How well do first-principles methods describe RbMnBi (P4/nmm)?

Lattice constant a
- expt.: 4.785 Å (powder, 4.2 K, neutron diffraction)
- calculated, r2SCAN: 4.839 Å
- calculated, rev-vdW-DF2: 4.729 Å

Lattice constant c
- expt.: 8.542 Å (powder, 4.2 K, neutron diffraction)
- calculated, r2SCAN: 8.671 Å
- calculated, rev-vdW-DF2: 8.625 Å